{"compound": "NiIrY2", "space_group": "P21/m", "method": "GGA-PBEsol", "length of lattice vector a [Å]": 5.545, "cell parameter along the b axis [Å]": 4.060, "c-axis lattice parameter [Å]": 7.642, "crystal density [g/cm3]": 8.819, "average nearest-neighbor distance ⟨dNN⟩ [Å]": 2.703, "angle between the a and c axes of the conventional cell [deg]": 110.2}
{"compound": "Cs2Se3", "space_group": "Cmc21", "method": "r²SCAN", "crystal density [g/cm3]": 4.265, "average nearest-neighbor distance ⟨dNN⟩ [Å]": 2.868, "length of lattice vector a [Å]": 8.051, "cell parameter along the b axis [Å]": 11.64, "c-axis lattice parameter [Å]": 8.357, "avg. NN distance (Se) [Å]": 2.380, "measured": "a = 8.015, b = 11.406, c = 8.282 Å (diffraction, on the paper's own axes)"}
{"compound": "ReTaSi", "space_group": "P31m", "system": "neutral Si vacancy (V(Si)) (9-fold site), 27-atom supercell", "method": "r2SCAN+SOC", "density of states N(E) averaged over approximately EF ± 0.4 eV [states/eV per atom]": 0.399}
{"compound": "cubic perovskite BaNbO3", "space_group": "Pm-3m", "system": "Zr substituting for Nb, 25% Zr", "method": "r²SCAN", "length of lattice vector a [Å]": 4.126, "average distance from the impurity site to the 6 nearest atoms [Å]": 2.100, "change in cell volume per atom [%]": 1.903}
{"compound": "SnCu2P2(11-20) surface", "space_group": "P-3m1", "system": "3.8-Å-thick slab", "method": "GGA-PBEsol", "density of states N(E) averaged over approximately EF ± 0.2 eV [states/eV per atom]": 0.582}
{"compound": "SnCsS3", "system": "(110) surface slab, about 7 Å thick, with selenium in place of the outermost sulfur", "method": "HSE", "computed min. direct gap [eV]": 2.963}
{"compound": "Al4Ga2N3P3", "space_group": "P3m1", "system": "neutral interstitial Cu (Cu(i)), 48-atom supercell, referenced to the pure elements", "method": "r²SCAN", "remark": "doubtful", "E_f [eV]": 2.17}
{"compound": "ScAlO3 (scandium aluminate)", "space_group": "P21/m", "system": "(010) facet, 11.3-Å-thick slab", "method": "r²SCAN", "computed band gap Eg [eV]": 4.19}
{"compound": "Hg3MgSe2Te2", "space_group": "Cmm2", "system": "S at the Se position (S(Se)), 1 of 8 replaced", "method": "N12-SX", "computed largest gap near EF [eV]": 0.724, "computed ε(lowest unoccupied) − ε(highest occupied) [eV]": 0.724}
{"compound": "GaZnSc2(110) surface", "space_group": "Fm-3m", "system": "11.7-Å-thick slab", "method": "PET-OMAD-S (machine-learned potential)", "E_surf [J m-2]": 1.36}
{"compound": "Zr6VGa2", "space_group": "P-62m", "method": "r²SCAN", "remark": "doubtful: it relaxed to a cell whose proportions differ from the given one's by over 8%", "C33 [GPa]": 110.1, "C44 [GPa]": 63.20, "Poisson's ratio from the Hill-averaged bulk and shear moduli": 0.341, "longitudinal wave velocity of the polycrystalline aggregate [km/s]": 4.857, "polycrystalline shear wave velocity [km/s]": 2.385, "Debye temperature from elastic constants [K]": 290.9}
{"compound": "TaTi(100) surface", "space_group": "P4/nmm", "system": "11.4-Å-thick slab", "method": "r2SCAN+SOC", "computed band gap Eg [eV]": 0.00}